DFT results

According to r2SCAN+rVV10, alpha-CF$_{4}$ (at 6 GPa) has a calculated band gap of 11.0 eV. Experimentally, HgS (cinnabar (alpha), P3121) at ambient pressure has a band gap of 2.1 eV (direct). At the HSE06+D3 level, alpha-HgS (at 0.5 GPa) shows a calculated band gap of 2.4 eV. According to r2SCANh, Ag$_{2}$HfSeO$_{6}$ (R3) has a calculated band gap of 1.7 eV. According to PBE0, Lu$_{3}$CuSiSe$_{7}$ (P6$_{3}$) (on the lattice of La3CuSiSe7) has a calculated band gap of 3.5 eV. At the PBEsol level, Sr$_{2}$Ga$_{2}$Bi (Cmmm) (+3% biaxial strain in the (001) plane) shows a calculated band gap of 0.0 eV. According to GW (G₀W₀@HSE06), Ag$_{2}$InF$_{5}$ (Cmcm) (+1% biaxial strain in the (010) plane, other dimensions held) has a calculated band gap of 4.6 eV. According to HSE06, Pb2UP2O10 (C2/m) (remark: doubtful: it relaxed to a cell whose proportions differ from the given one's by over 8%) has a calculated band gap of 4.6 eV. According to HSE06, CuIr$_{7}$ (Fm-3m) (-1% biaxial strain in the (001) plane) has a calculated band gap of 0.0 eV. According to PBEsol, CoCu$_{3}$ (Cmcm) (spins up-down-up-down) has a calculated band gap of 0.0 eV. At the HSE06+D3(BJ) level, Zr$_{3}$Se$_{2}$Te$_{4}$ (P-3m1) (-1.5% biaxial strain in the (0001) plane) shows a calculated band gap of 0.0 eV. According to LDA, C$_{4}$H$_{9}$PO$_{4}$Se (Pc) has a calculated band gap of 3.5 eV. Experimentally, Be2Zn3Te5 (alloy, F-43m) has a smallest direct gap of 2.97 eV (film, doped, 295 K, optical absorption edge). At the MN12-SX level, Be$_{2}$Zn$_{3}$Te$_{5}$ (R3m) shows a calculated band gap of 2.5 eV. At the r2SCAN+rVV10 level, SnW$_{2}$Se$_{4}$Te$_{2}$ (P3m1) shows a calculated band gap of 0.0 eV. According to GW (G₀W₀@PBEsol), SrCu$_{6}$F$_{8}$ (R-3) (+2.25% biaxial strain in the (0001) plane) has a calculated band gap of 1.4 eV. At the HSE06 level, La$_{2}$Mo$_{4}$O$_{15}$ (P2$_{1}$/c) (-0.5% biaxial strain in the (001) plane) shows a calculated band gap of 4.7 eV. According to HSE06, LiHg$_{2}$TlTe$_{4}$ (Ama2) has a calculated band gap of 0.5 eV. At the PBEsol level, Sc4Al2O (I4/mmm) shows a calculated band gap of 0.0 eV. According to HSEsol, ordered Sr$_{0.25}$Ca$_{0.75}$Po (Pm-3m) has a calculated band gap of 2.1 eV. According to PBEsol+DMFT, Y$_{6}$FeBi$_{2}$ (P-62m) (on the lattice of Y6FeSb2) has a calculated band gap of 0.0 eV. As measured, unstrained Nb3Ir (A15, Pm-3n) has a band gap of 0 eV (a metal, no gap). At the LDA level, Nb$_{3}$Ir (Pm-3n) (+2.4% biaxial strain in the (111) plane) shows a calculated band gap of 0.0 eV. At the HSEsol level, MgZn$_{3}$S$_{2}$TeSe (Pm) shows a calculated band gap of 2.0 eV. According to M06-2X, Sn$_{2}$PtS$_{6}$ (P-3m1) has a calculated band gap of 4.0 eV. At the HSE06 level, Pt$_{4}$Si (P4/nmm) shows a calculated band gap of 0.0 eV. At the HSE06 level, LiAgC$_{2}$ (P-6m2) shows a calculated band gap of 2.1 eV.